- cubic Zr₃Te in Pm-3m: GGA-PBEsol computed band gap 0.0 eV
- hexagonal ZnO in P6₃mc: GGA-PBEsol (remark: doubtful) static dielectric constant ε_0 11 [measured: ZnO (wurtzite, P63mc): static permittivity 8.2 (clamped (constant strain), infrared reflectivity)]
- rhombohedral Ge₂SeTe in R3m, uniaxially strained by +1.5% along [1-100]: HLE17 computed lowest direct band-gap energy E_dir 1.503 eV
- monoclinic CdPb₂S₂Se in Cm, (001) in-plane biaxial strain of +2%: GGA-PBEsol (remark: without LO-TO splitting) highest-frequency Γ mode without LO–TO splitting 247 cm^-1
- monoclinic WK₂O₂F₄ in C2/m: r²SCAN K–neighbour distance averaged over the 12 closest atoms 2.940 Å
- L12 Rh₃Nb, (110) in-plane biaxial strain of -1.5%: r²SCAN N(E) within ~0.2 eV of E_F 0.513 states/eV per atom, average Fermi velocity 5.610 10⁵ m/s, strain energy per atom 11.92 meV/atom, average in-plane stress (σ_xx + σ_yy)/2 (tensile > 0) -9.004 GPa
- VNiSi in Imma, on the lattice of NbNiSi: GGA-PBEsol electron-phonon coupling constant λ 0.422, electron MFP at 300 K 2.466 nm
- Na3In3SeS5 in P31m, at 2 GPa: GGA-PBEsol mean atomic volume 21 Å^3/atom
- KRbPdO2 in C2/m: r²SCAN lowest ω_opt(Γ) (< 0 if imaginary) 76.63 cm^-1
- cubic Zn₂AgHf in Fm-3m: LDA elastic stiffness coefficient c44 77.57 GPa, Poisson's ratio (Hill) 0.357, isotropic aggregate V_P 4.110 km s⁻¹, transverse sound velocity v_t of the polycrystalline aggregate 1.940 km s⁻¹, Debye temperature derived from elastic moduli 262.4 K
- MnIr5 in Cmmm: GGA-PBEsol bulk modulus 341 GPa
- orthorhombic AlZnY₂ in Imm2: SCAN (remark: doubtful: it includes the strain energy of another functional's geometry) relative energy vs. the Fm-3m polymorph 59.68 meV/atom
- monoclinic NbYO₄ in P2/c: HSEsol+SOC computed band gap 5.0 eV [measured: NbYO4 (monoclinic fergusonite, C2/c): band gap 4.55 eV (powder, UV-vis diffuse reflectance)]
- cubic ZrY₃ in Pm-3m: SOGGA N(E) within ~0.2 eV of E_F 1.291 states/eV per atom, average Fermi velocity 3.058 10⁵ m/s
- tetragonal AgLiRuSc₃ in I4/mmm: r²SCAN mean atomic volume 19 Å^3/atom
- cubic AuCa₂P in Fm-3m: rSCAN harmonic average of the effective mass of holes over crystal directions 0.104 m₀
- trigonal Al₁₀TaW in P312: GGA-PBEsol lowest ω_opt(Γ) (< 0 if imaginary) 112.3 cm^-1, ab-plane electron-phonon resistivity at 300 K 14.82 micro-ohm cm, c-axis ρ_e-ph at 300 K 27.26 micro-ohm cm, electron-phonon coupling constant λ 0.176, electron MFP at 300 K 17.17 nm
- hexagonal KSe in P6₃/mmc: RPA@r2SCAN ΔH_f -1.1 eV per atom
- MgPtAgIn in F-43m: HSE N(E) within ~0.2 eV of E_F 0.250 states/eV per atom, average Fermi velocity 13.69 10⁵ m/s, Voigt–Reuss–Hill shear modulus 33.66 GPa, Young's modulus (Voigt–Reuss–Hill average) 91.68 GPa, elastic stiffness coefficient c11 127.0 GPa, elastic stiffness coefficient c12 102.3 GPa
- 1T-VTe₂ in P-3m1: HSEsol N(E) within ~0.4 eV of E_F 0.399 states/eV per atom, spin polarization around the Fermi energy 38.55 %, maximum spin magnetic moment on a single atom 1.873 μ_B
- cubic TiO₂ in Fd-3m: r2SCAN-L mean atomic volume 24 Å^3/atom [measured: TiO2 (P42/mnm): volume 10.39 Å³/atom (diffraction)]
- rhombohedral Ba₃Sb₂O₈ in R-3m, (0001) in-plane biaxial strain of +2.4%: r²SCAN computed lowest direct band-gap energy E_dir 3.532 eV
- tetragonal AuPtPdTi in I-4m2: SevenNet-0 (machine-learned potential) elastic stiffness coefficient c44 71.13 GPa, Poisson's ratio (Hill) 0.392, isotropic aggregate V_P 4.196 km s⁻¹, transverse sound velocity v_t of the polycrystalline aggregate 1.770 km s⁻¹, Debye temperature derived from elastic moduli 237.0 K
- B4 MgSe, +2.25% [1-100] uniaxial strain, lateral dimensions fixed: GGA-PBEsol (remark: without LO-TO splitting) highest-frequency Γ mode without LO–TO splitting 278 cm^-1
- VPdSb in F-43m, at 2.5 GPa: HSE lowest ω_opt(Γ) (< 0 if imaginary) 176.6 cm^-1
- tetragonal Au₄Nb in I4/m, -2.4% [001] uniaxial strain, lateral dimensions fixed: r²SCAN N(E) within ~0.2 eV of E_F 0.893 states/eV per atom, strain energy per atom 6.789 meV/atom, uniaxial stress (+ tensile, − compressive) -5.175 GPa
- Ba2IrCu in R3m, +0.75% biaxial strain in the (0001) plane: GGA-PBEsol (remark: doubtful) average Fermi velocity 2.756 10⁵ m/s
- tetragonal AuCaSi₃ in I4mm: r²SCAN (remark: doubtful) c-axis Drude plasma frequency 2.967 eV, (ρλ)_c 41.33 10⁻¹⁶ Ω m²
- ZrSi2-type HfGe₂, (001) in-plane biaxial strain of -0.75%: r²SCAN lowest ω_opt(Γ) (< 0 if imaginary) 74.61 cm^-1
- tetragonal AlHf₅N₄ in I4/m, at a pressure of 6 GPa: GGA-PBEsol (remark: without LO-TO splitting) highest-frequency Γ mode without LO–TO splitting 576 cm^-1
- FrLuTe2 in P63/mmc: r²SCAN harmonic average of the effective mass of holes over crystal directions 0.411 m₀
- Al2BiSbTe4 in P2/m, on the lattice of Al2BiAsTe4: GGA-PBEsol N(E) within ~0.2 eV of E_F 0.440 states/eV per atom